PET-OMat-S (machine-learned potential) predicts that CuBiTe2 (space group R3m) has an E_form of 0.00 eV/atom. When CuBiTe2 (phase not stated) is measured, the formation enthalpy is -61.3 kJ/mol (298 K, EMF).
DFT (PBE) gives TmCo6Ge6 (space group P6/mmm) a cell parameter a of 5.087 angstrom and a c lattice constant of 7.830 angstrom.
PBE+D4 predicts that strontia (space group P63/mmc) (started as wurtzite) has a ΔE relative to P63/mmc of -8.91 meV atom⁻¹.
DFT (PBE) predicts that HfTaSi2 (space group Pmmm) has an E_form of -0.33 eV/atom.
r2SCAN meta-GGA gives Sn3Si7 (space group R3m) (-0.8% biaxial strain in the (0001) plane) a V/N of 24.0 Å³ per atom.
r2SCAN meta-GGA gives Cu2Cd3Sn3O8 (space group C2) a hole eff. mass (directional harmonic avg.) of 1.137 mₑ.
PBE+D3(BJ) predicts that 1T-titanium diselenide (space group P-3m1) (-2.4% biaxial strain in the (0001) plane, other dimensions held) (remark: without LO-TO splitting) has a highest Γ-point phonon frequency of 330 cm⁻¹.
DFT (PBEsol) predicts that tantalum arsenide (space group Fm-3m) has a density of electronic states g(E) within roughly 0.2 eV on either side of the Fermi level of 0.786 states/eV per atom, a Voigt–Reuss–Hill shear modulus of 45.86 GPa, a Young's modulus (Voigt–Reuss–Hill average) of 126.3 GPa and a ΔE relative to I41md of 589.3 meV atom⁻¹.
HSE06@PBE gives Ba2ZrSnO6 (space group P4/mmm) a calculated smallest direct gap of 5.340 eV. In experiments on BaZr0.5Sn0.5O3 (alloy, Pm-3m), the band gap is 4.2 eV (UV-vis diffuse reflectance at room temperature).
r2SCAN meta-GGA predicts that cubic KCdF3 (space group Pm-3m) (at 1.5 GPa) has a volumetric mass density of 4.157 g/cm^3, a mean nearest-neighbour distance of 2.365 angstrom and a Cd-site bond length averaged over the 6 nearest neighbours of 2.184 angstrom.
GW (G0W0@PBE) predicts that YTaO4 (space group P-4m2) has a calculated smallest direct gap of 4.213 eV. Experimentally, YTaO4 (C2/c) has an optical gap of 5.0 eV (single crystal, absorption edge from Tauc plots of polarized transmittance).
DFT (PBE) predicts that B2 rubidium chloride has a V/N of 32.0 Å³ per atom. Experiment gives RbCl (Fm-3m) a volume of 35.60 Å³/atom (diffraction).
PBE+D3(BJ) predicts that ordered Hf0.5Zr0.5I4 (space group P2) has a volumetric mass density of 5.366 g/cm^3, a mean nearest-neighbour distance of 2.772 angstrom, a cell parameter a of 7.007 angstrom, a unit-cell edge length b of 8.349 angstrom, a c lattice constant of 7.164 angstrom and an interaxial angle β in the conventional cell of 108.4 °.
rev-vdW-DF2 predicts that CrNbSe4 (space group P-6m2) (remark: doubtful) has a density of electronic states g(E) within roughly 0.2 eV on either side of the Fermi level of 0.534 states/eV per atom.
DFT (PBE) predicts that VMoN2 (space group P4/mmm) has a density of electronic states g(E) within roughly 0.2 eV on either side of the Fermi level of 0.828 states/eV per atom, a Fermi-surface average of vF of 3.646 10⁵ m/s, a near-EF spin polarization of 16.13 % and a highest spin magnetic moment among all atomic sites of 0.804 μ_B.
r2SCAN meta-GGA gives Si3C5 (space group P-43m) (-2.25% biaxial strain in the (001) plane) (remark: without LO-TO splitting) a highest Γ-point phonon frequency of 954 cm⁻¹.
HSE06@PBE predicts that ordered HfS1.5Se0.5 (space group P-3m1) has a calculated smallest direct gap of 2.328 eV.
MACE-MPA-0 (machine-learned potential) predicts that CrTaC2 (space group P4/mmm) (remark: without LO-TO splitting) has a highest Γ-point phonon frequency of 507 cm⁻¹.
PBE+D3 predicts that Te3O4 (space group Pmmm) has a V/N of 22.8 Å³ per atom.
DFT (PBEsol) gives Y3Sc4N7 (space group R-3m) (R-3m order with 14% unlike pairs) a configurational energy (R3m ordering taken as zero) of 1.359 meV atom⁻¹.
PET-OMat-S (machine-learned potential) gives RuCo3GeSi3 (space group R3) (-1.5% biaxial strain in the (0001) plane) a strain energy of 5.959 meV atom⁻¹ and an average in-plane stress (tensile positive) of -5.454 GPa.
DFT (PBEsol) predicts that Y2Sc5N7 (space group R-3m) (-2.25% biaxial strain in the (0001) plane) has a V/N of 11.6 Å³ per atom.
DFT-LDA predicts that Pt3Fe (space group Pm-3m) (on the lattice of Ni3Fe) has a total magnetic moment per atom of 0.00 Bohr magnetons per atom. In the lab, unstrained Pt3Fe (disordered fcc, Fm-3m) shows a saturation moment per atom of 1 μB (disordered by cold working, low temperature).
r2SCAN meta-GGA gives NbSiAs (space group P4/nmm) (remark: without LO-TO splitting) a highest Γ-point phonon frequency of 413 cm⁻¹.
DFT (PBEsol) gives CaZn3O4 (space group Pm) (remark: doubtful: it includes the strain energy of another functional's geometry) an E_form of -1.77 eV/atom.
DFT (PBE) gives a sheet of Zr2SnPtSe8 (on the lattice of Zr2SnPtS8) an electron affinity (EA) of 4.98 eV.
DFT (PBEsol) gives InBNP (space group P3m1) a lowest optical-branch frequency at the BZ center (negative for an imaginary mode) of 128.0 cm⁻¹.
PW91 gives Be4PdZn (space group F-43m) a density of electronic states g(E) within roughly 0.2 eV on either side of the Fermi level of 0.171 states/eV per atom.
DFT-LDA predicts that BiSbSTe2 (space group R3m) has a K0 of 51 GPa.
DFT (PBE) gives TiNbSi4 (space group F222) a density of electronic states g(E) within roughly 0.2 eV on either side of the Fermi level of 0.253 states/eV per atom.
SevenNet-l3i5 (machine-learned potential) predicts that Pb2ZrHfO6 (space group Cm) has a Voigt–Reuss–Hill shear modulus of 52.82 GPa, a Young's modulus (Voigt–Reuss–Hill average) of 138.0 GPa, a Poisson's ratio νH in the Hill approximation of 0.306, a longitudinal wave velocity of the polycrystalline aggregate of 4.675 km s⁻¹, an aggregate shear-wave velocity VS of 2.470 km s⁻¹ and a θD from elastic constants of 333.6 K.
DFT (PBEsol) gives NiCu5 (space group P4/mmm) (+1% uniaxial strain along [100]) a density of electronic states g(E) within roughly 0.2 eV on either side of the Fermi level of 0.466 states/eV per atom, a strain energy of 0.550 meV atom⁻¹ and a longitudinal stress in uniaxial tension (+) or compression (−) of 1.511 GPa.